DFT results

With DFT (PBEsol), we obtain for trigonal Nb3Fe2Co4Al3 (P-3m1) a volume of 12.7 Å³ per atom.
With DFT (r2SCAN), we obtain for chalcopyrite BeCN2 a volume of 6.1 Å³ per atom.
Calculations on rhombohedral BaSr5As3 (R-3) with DFT (r2SCAN) yield a volume of 34.5 Å³ per atom.
With r²SCAN+rVV10, we obtain for monoclinic Rh2OS2 (P2/c) a volume of 13.6 Å³ per atom.
With r²SCAN+rVV10, we obtain for rhombohedral CaLuAgTe3 (R3m) a volume of 30.9 Å³ per atom.
With DFT (r2SCAN), we obtain for cubic Mg2CoPd (Fm-3m) a volume of 15.4 Å³ per atom.
Calculations on tetragonal Hg2CdI4 (I-42m) with r²SCAN+rVV10 yield a volume of 44.9 Å³ per atom.
Calculations on triclinic WP2Se7 (P-1) with r²SCAN+rVV10 yield a volume of 25.0 Å³ per atom.
With DFT (r2SCAN), we obtain for layered hexagonal AlN (P63/mmc) a volume of 9.7 Å³ per atom. In experiments on AlN (P63mc), the volume is 10.43 Å³/atom (diffraction).
With DFT (r2SCAN), we obtain for SmCr2Si2 (P4/nmm) a volume of 18.2 Å³ per atom.
Calculations on orthorhombic RbAg(NO3)F (Pnn2) with DFT (r2SCAN) yield a volume of 16.3 Å³ per atom.
Calculations on orthorhombic Bi2O3 (Pnnm) (no spin) with DFT (r2SCAN) yield a volume of 19.2 Å³ per atom. In experiments on Bi2O3 (P-421c), the volume is 16.91 Å³/atom (diffraction).